{"formula": "monoclinic Ca₃IrSn₃", "sg": "C2/m, no. 12", "xc": "r2SCAN", "net moment [μB/atom]": 0.00}
{"formula": "cubic ordered Ba₀.₁₂₅Ca₀.₈₇₅F₂", "sg": "Fm-3m, no. 225", "xc": "r2SCAN, from the elastic constants", "longitudinal sound speed of a polycrystal [km/s]": 6.20, "shear sound speed of a polycrystal [km/s]": 3.31, "Debye temperature from the elastic constants [K]": 452}
{"formula": "Ag2HgGeSe4", "sg": "I-4", "xc": "HSE06", "computed least direct gap [eV]": 0.81}
{"formula": "Ni3Cu", "sg": "I4/mmm", "case": "double counting: fixed, kelvin: 600", "xc": "r2SCAN+DMFT at 600 K with a fixed double counting", "magnetic ions' share of the states at the poorer edge of the gap by DMFT, taken as 0 if there is no gap or a wide band sets it [%]": 0.00}
{"formula": "Zn2SiTe4", "sg": "I-42m", "xc": "r2SCAN+rVV10", "density [g/cm³]": 5.33, "energy above competing phases [meV/atom]": 13, "cohesive energy [eV/atom]": 2.93}
{"formula": "tetragonal LaSbOSe₂", "sg": "P4/nmm, no. 129", "xc": "HSE06", "computed band gap [eV]": 0.17, "experimental value": "band gap = 1.0 eV (powder, diffuse reflectance)"}
{"formula": "triclinic Y₇InCr₈Te₈O₄₈", "sg": "P-1, no. 2", "xc": "r2SCANh", "density [g/cm³]": 5.63, "energy above competing phases [meV/atom]": 4}
{"formula": "rhombohedral Bi₇InGe₆O₂₄", "sg": "R3, no. 146", "xc": "r2SCANh", "energy of formation [eV/atom]": -1.59}
{"formula": "Mg16TeS15", "sg": "I-43m", "case": "(211) surface", "xc": "r2SCAN", "surface energy [J/m2]": 0.86}
{"formula": "cubic TaNb₆In(312)", "sg": "Pm-3, no. 200", "xc": "r2SCAN", "surface energy [J/m2]": 2.47}
{"formula": "monoclinic Sr₂Ti₆O₁₃", "sg": "C2/m, no. 12", "xc": "r2SCAN", "computed least direct gap [eV]": 0.27}
{"formula": "orthorhombic ThGe₂", "sg": "Cmmm, no. 65", "xc": "r2SCAN+rVV10", "net moment [μB/atom]": 0.00}
{"formula": "orthorhombic Ra₃SiO", "sg": "Pnma, no. 62", "xc": "HSE06", "net moment [μB/atom]": 0.00}
{"formula": "orthorhombic Sm₂SeS₂", "sg": "Immm, no. 71", "xc": "r2SCAN+rVV10", "density [g/cm³]": 5.03, "energy above competing phases [meV/atom]": 63}
{"formula": "Na6UMo4O18", "sg": "P-1", "xc": "r2SCAN", "shear modulus [GPa]": 13, "Young's modulus [GPa]": 33}
{"formula": "monoclinic Cu₆ZnGa₃", "sg": "P2₁/m, no. 11", "xc": "r2SCAN", "computed band gap [eV]": 0.00}
{"formula": "monoclinic ZnC₂O₄", "sg": "P2₁/c, no. 14", "xc": "HSE06", "computed least direct gap [eV]": 5.20}
{"formula": "monoclinic Sr₂MnSn₂O₈", "sg": "C2/m, no. 12", "xc": "r2SCAN+U", "largest atomic moment [μB]": 2.68, "magnetisation [T]": 0.00, "lead of parallel spins over the best other order [meV per magnetic atom]": -5}
{"formula": "rhombohedral Ba₄ZrO₆(10-11)", "sg": "R-3c, no. 167", "xc": "r2SCAN", "surface energy [J/m2]": 0.81}
{"formula": "orthorhombic TaFeGe(210)", "sg": "Pnma, no. 62", "case": "spin polarisation off", "xc": "PBEsol", "surface energy [J/m2]": 2.32}
{"formula": "tetragonal Cu₂InBSe₄", "sg": "I-4, no. 82", "xc": "PBEsol", "mean surface energy of the equilibrium shape [J/m²]": 0.368, "share of the equilibrium shape on its main form of face [%]": 50, "flatness of the equilibrium shape": 1, "elongation of the equilibrium shape": 1.2, "sphericity of the equilibrium shape": 0.92, "formation energy of a 5 nm particle [eV per atom]": -0.181}
{"formula": "tetragonal V₄Zn₅", "sg": "I4/mmm, no. 139", "xc": "r2SCAN", "elongation of the equilibrium shape": 1.08, "flatness of the equilibrium shape": 1, "share of the equilibrium shape on its main form of face [%]": 30, "mean surface energy of the equilibrium shape [J/m²]": 1.798, "formation energy of a 5 nm particle [eV per atom]": 0.110, "sphericity of the equilibrium shape": 0.95}
{"formula": "orthorhombic ordered MnCoGe₀.₅Si₀.₅(011)", "sg": "Pmc2₁, no. 26", "xc": "r2SCAN", "adsorption energy of COOH by r2SCAN [eV]": -2.05, "adsorption energy of HCOO by r2SCAN [eV]": -2.54, "adsorption energy of COOH less that of HCOO by r2SCAN [eV]": 0.489}
{"formula": "tetragonal Ta₄NiB(101)", "sg": "P4/mcc, no. 124", "case": "spin polarisation off", "xc": "r2SCAN", "surface energy [J/m2]": 3.15}